Simulation summary

Compound, Symmetry, Case, Method, Remark, Result, experimental value
ordered Ag2Al0.5Ga0.5BS4, C2, -, SCAN+rVV10, -, calculated lowest direct band-gap energy E_dir 2.344 eV, -
Zr2CrAg, P4/mmm, "+2% biaxial strain in (001), no Poisson relaxation", DFT-r2SCAN, -, DOS within ~0.2 eV of E_F 0.966 states/eV per atom; average Fermi velocity 3.105 10⁵ m/s; strain energy 11.77 meV atom⁻¹; average of the two in-plane principal stresses (tension taken as positive) 4.857 GPa, -
TaV2Si6, C222, -, SG4, -, DOS within ~0.2 eV of E_F 0.491 states/eV per atom, -
ordered HfPtS1.5Se2.5, P3m1, pressure: 8 GPa, MACE-MPA-0+D3(BJ) (machine-learned potential), -, volume per atom 19 Å^3/atom, -
Ba6AlSbAs, P-6, -, DFT-r2SCAN, -, volume per atom 41 Å^3/atom, -
ordered Sr0.5Ca0.5Sb2O4, Cm, -, MACE-MPA-0+D3(BJ) (machine-learned potential), without LO-TO splitting, highest-frequency Γ mode without LO–TO splitting 720 1/cm, -
CaRhO6Br, P312, "+2.4% biaxial strain in the (0001) plane, other dimensions held", DFT-r2SCAN, -, strain energy 14.84 meV atom⁻¹; average of the two in-plane principal stresses (tension taken as positive) 7.978 GPa, -
ZrGaAl2, I4/mmm, -, PET-OMAD-S (machine-learned potential), -, VRH shear modulus G 74.70 GPa; E_Hill 179.3 GPa; elastic constant C11 184.4 GPa; elastic constant C12 98.15 GPa; elastic constant C13 38.13 GPa; elastic constant C33 187.0 GPa, -
La2Pt2Pd4B, I4/mmm, -2% (001) biaxial strain, PET-MAD-S 1.6 (machine-learned potential), -, volume per atom 17 Å^3/atom, -
CrPd6In, P4/mmm, "uniaxially strained by +1.5% along [100], zero transverse strain", DFT-r2SCAN, -, net spin moment 0.0 μB/atom, -
AgSb2Br12, P-1, +2.4% (001) biaxial strain, HISS, -, DOS within ~0.4 eV of E_F 0.188 states/eV per atom, -
half-Heusler LuNiSb, F-43m, -, DFT-r2SCAN, -, volume per atom 20 Å^3/atom, volume 20.04 Å³/atom (diffraction)
ordered Rb0.5K0.5CuH2, F-43m, -, DFT-HSE06, -, conduction-band effective mass 0.39 m_e, -
ZnSe, R3m, "+1.5% biaxial strain in (0001), no Poisson relaxation", DFT-PBEsol, -, calculated band-gap energy 1.1 eV, "unstrained ZnSe (sphalerite, F-43m): band gap 2.58 eV (at Γ)"
AlNi6Ga, P4/mmm, -, MACE-MPA-0 (machine-learned potential), -, formation energy -0.4 eV/atom, -
C11H7N, P21, at 1.5 GPa, N12-SX, -, calculated band-gap energy 3.3 eV, -